First-principles data

Compound; Space group; Case; Method; Remark; Result; expt.
AsAuSn; No. 1; neutral As-on-Au antisite defect (AsAu), 36-atom cell, μi = μi(pure element); HSE06; doubtful: it includes the strain energy of another functional's geometry; E_f 1.30 eV; -
Sb2Se3Sn6Te; No. 2; neutral missing Sn atom (VSn) (next to 3 Sb and 3 Se), 36-atom simulation cell; LDA; doubtful: the cells may differ in a second way, such as a distortion that only some of them made, so their differences needn't come from the stated change; DOS near EF (about ±0.4 eV) 0.451 states/eV per atom; -
Co4Mg3Si4; No. 217; Cd atom occupying a Mg lattice site (CdMg), 1/12 substitution; LDA; -; DOS near EF (about ±0.4 eV) 0.414 states/eV per atom; -
N4NbTaTi2; No. 139; (100) face, 10.8 Å thick; r²SCAN; -; γ_surf 1.35 J m⁻²; -
A15 GeNb3; -; -; r²SCAN; -; cell volume per atom 17.0 A^3/atom; volume = 17.25 Å³/atom (diffraction)
HKTe; No. 1; -; TASK; doubtful: the result may owe much to the strain of another method's geometry; "calculated largest energy gap near the Fermi level 0.890 eV; calculated E_LUMO − E_HOMO 0.890 eV"; -
Au3SnSr2Zn4; No. 115; -; TM; -; DOS near EF (about ±0.4 eV) 0.432 states/eV per atom; -
CCo2MnSc; No. 10; -; r²SCAN; -; "DOS near EF (about ±0.4 eV) 0.647 states/eV per atom; spin polarization near the Fermi level -6.90 %; largest local spin magnetic moment μ_spin 2.209 Bohr magnetons"; -